{"formula": "AgIn5S8", "sg": "#216", "case": "+2% biaxial strain in the (001) plane", "xc": "SevenNet-0 (machine-learned potential)", "strain energy [meV atom⁻¹]": 1.737, "mean in-plane stress (negative in compression) [GPa]": 0.570}
{"formula": "F6FeLiNa2", "sg": "#164", "xc": "AM05", "V/N [Å³/atom]": 13.0}
{"formula": "AlN4Sc2Y", "sg": "#10", "xc": "GGA-PBE", "E_form [eV/atom]": -1.51}
{"formula": "Ge7Sn", "sg": "#156", "case": "+3% biaxial strain in the (0001) plane", "xc": "mBJ", "calculated energy band gap [eV]": 0.00, "measured": "Ge7Sn (alloy, Fd-3m): band gap 0.46 eV (film, 295 K, photoluminescence peak)"}
{"formula": "F3Li2Na", "sg": "#11", "xc": "LDA (VWN)", "remark": "doubtful: it includes the strain energy of another functional's geometry", "energy relative to the P2/m ordering [meV atom⁻¹]": -20.76}
{"formula": "Al3N7Sc2Y2", "sg": "#166", "case": "+3.6% biaxial strain in the (0001) plane, other dimensions held", "xc": "GGA-PBE", "strain energy [meV atom⁻¹]": 39.96, "mean in-plane stress (negative in compression) [GPa]": 15.02}
{"formula": "AgTi2", "sg": "#139", "case": "at 1.5 GPa", "xc": "GGA-PBEsol", "remark": "doubtful", "unit cell dimension c [angstrom]": 11.85, "measured": "AgTi2 (MoSi2 type (C11b), I4/mmm) at ambient pressure: c = 11.82 Å"}
{"formula": "KLaNb2O6", "sg": "#123", "xc": "SevenNet-l3i5 (machine-learned potential)", "remark": "without LO-TO splitting", "highest-frequency Γ mode without LO–TO splitting [cm⁻¹]": 629}
{"formula": "Ta2Nb2CN3", "sg": "I4/mmm", "case": "+1.5% biaxial strain in the (001) plane", "xc": "GGA-PBEsol", "V/N [Å³/atom]": 10.9}
{"formula": "Li2N2Sn", "sg": "#164", "case": "+1% uniaxial strain along [0001]", "xc": "TPSS", "strain energy [meV atom⁻¹]": 0.490, "uniaxial stress (+ tensile, − compressive) [GPa]": 1.570}
{"formula": "CSn2Te2", "sg": "#139", "xc": "GGA-PBE", "remark": "doubtful: it includes the strain energy of another functional's geometry", "E_form [eV/atom]": 0.63}
{"formula": "Fe2LaP2", "sg": "#139", "xc": "GGA-PBEsol", "product of resistivity and electron mean free path along the c direction [10⁻¹⁶ Ω m²]": 7.849}
{"formula": "K4CdP2", "sg": "R-3m", "case": "+1% uniaxial strain along [0001]", "xc": "revPBE+D3(BJ)", "V/N [Å³/atom]": 35.1}
{"formula": "GaMg2Pt", "sg": "#216", "xc": "vdW-DF-cx", "DOS within ~0.2 eV of EF [states/eV per atom]": 0.269, "mean Fermi velocity ⟨vF⟩ [10⁵ m/s]": 10.03}
{"formula": "bcc iridium", "xc": "GGA-PBE", "remark": "doubtful", "net magnetization [μB/atom]": 0.55}
{"formula": "CoNi6Pt", "sg": "#225", "xc": "r²SCAN", "net magnetization [μB/atom]": 0.77}
{"formula": "Bi2Sr", "sg": "#63", "xc": "r²SCAN", "calculated energy band gap [eV]": 0.00}
{"formula": "BaHf2O6Sr", "sg": "#123", "case": "-1.5% biaxial strain in the (001) plane", "xc": "PET-OMat-S (machine-learned potential)", "V/N [Å³/atom]": 14.2}
{"formula": "S7SeSn2Ti2", "sg": "#156", "case": "+2.4% uniaxial strain along [1-100]", "xc": "PBE+D3(BJ)", "mean lateral strain ε_lat [%]": -0.520}
{"formula": "wurtzite GeSi", "sg": "#186", "xc": "HSE", "calculated direct band gap [eV]": 1.112}
{"formula": "GeO8Si3", "sg": "#12", "case": "+3% biaxial strain in the (100) plane", "xc": "PBE+D3(BJ)", "hole conductivity effective mass (directional harmonic mean) [m_e]": 1.392}
{"formula": "BiGe2S5Sb", "sg": "#8", "case": "-1.5% uniaxial strain along [001]", "xc": "HSE06@PBE", "calculated direct band gap [eV]": 0.744}
{"formula": "Fe2PdTi", "sg": "#99", "xc": "EAM (force field)", "remark": "doubtful: it relaxed to a cell whose proportions differ from the given one's by over 8%", "bulk modulus [GPa]": 144}
{"formula": "rock-salt germanium carbide", "xc": "MACE-MPA-0 (machine-learned potential)", "total-energy difference E − E_P63mc [meV atom⁻¹]": 839.8}
{"formula": "CHf4N2", "sg": "#119", "case": "-2.25% uniaxial strain along [110], other dimensions held", "xc": "WC", "DOS within ~0.2 eV of EF [states/eV per atom]": 0.547}
{"formula": "Sn3SiO8", "sg": "R-3", "case": "+2.4% biaxial strain in the (0001) plane", "xc": "HSE06@PBE", "calculated direct band gap [eV]": 2.603}
{"formula": "lead metastannate (PbSnO3)", "sg": "#221", "case": "on the lattice of PbTiO3", "xc": "GGA-PBEsol", "G_Hill [GPa]": 116.8, "isotropic Young's modulus in the Voigt–Reuss–Hill (VRH) scheme [GPa]": 305.5, "elastic tensor component C11 [GPa]": 475.1, "elastic tensor component C12 [GPa]": 160.6, "elastic tensor component C44 [GPa]": 95.52}
{"formula": "cobaltous oxide (CoO)", "sg": "#36", "xc": "GGA-PBEsol", "DOS within ~0.4 eV of EF [states/eV per atom]": 0.825, "largest local magnetic moment (spin contribution) [Bohr magnetons]": 2.075, "measured": "CoO (NaCl type, Fm-3m): ordered moment 3.8 μB (for Co, extrapolated to 0 K)"}
{"formula": "N5Ta4W", "sg": "#187", "xc": "GGA-PBEsol", "V/N [Å³/atom]": 10.5}
{"formula": "CrMoNi2", "sg": "#123", "xc": "PBEsol+SOC", "remark": "doubtful", "DOS within ~0.2 eV of EF [states/eV per atom]": 1.192, "mean Fermi velocity ⟨vF⟩ [10⁵ m/s]": 2.849}
{"formula": "ScBiAlInO6", "sg": "R3", "xc": "GGA-PBE", "mass per unit volume [g/cc]": 5.943, "⟨dNN⟩ [angstrom]": 2.049, "a [angstrom]": 5.512, "unit cell dimension c [angstrom]": 15.66, "average distance from the Bi site to its 6 nearest neighbors [angstrom]": 2.378}
{"formula": "anti-NiAs-type niobium(III) nitride", "case": "started as NiAs type", "xc": "LDA", "DOS within ~0.2 eV of EF [states/eV per atom]": 0.316, "mean Fermi velocity ⟨vF⟩ [10⁵ m/s]": 4.432}